First-principles data

Q: What does DFT-PBEsol give for AgAl6 (space group C2/m)?
A: The intrinsic resistivity at 300 K is 6.4 uOhm cm.

Task: estimate the DFT-PBEsol result for Mg2STe (space group R-3m).
Answer: average volume per atom 21.4 Å³/atom

Task: estimate the DFT (r2SCAN) result for AgNi5 (space group Pmmm).
Answer: mass density 9.490 g/cm³, nearest-neighbor distance averaged over all atoms 2.443 Å, unit-cell parameter a 2.563 Å, b 3.433 Å, c 7.981 Å and average distance from the Ni site to its first coordination shell 2.511 Å

When TiPd3 (Pm-3m) is measured, the volume is 13.94 Å³/atom (diffraction).
Task: estimate the DFT (r2SCAN) result for L12 TiPd3 (space group Pm-3m).
Answer: average volume per atom 14.7 Å³/atom

Task: estimate the Stillinger-Weber (force field) result for HgZnSe2 (space group Cm).
Answer: frequency of the lowest Γ-point optical mode (negative values denote imaginary frequencies) 50.95 1/cm

Q: What does hybrid DFT (HSE06) give for RhAg5 (space group P4/mmm)?
A: The calculated band gap Eg is 0.00 eV.

Q: What does DFT-PBEsol give for α-VIr (space group Cmmm) (-1.5% uniaxial strain along [100]) (remark: without LO-TO splitting)?
A: The maximum zone-center phonon frequency (no LO-TO splitting) is 348 1/cm.

Task: estimate the DFT (r2SCAN) result for Hf3Ir6Zn2Ga (space group Immm).
Answer: mass density 16.87 g/cm³, nearest-neighbor distance averaged over all atoms 2.717 Å, unit-cell parameter a 4.288 Å, b 6.739 Å, c 12.87 Å and avg. NN distance at the Ir site (8 neighbors) 2.727 Å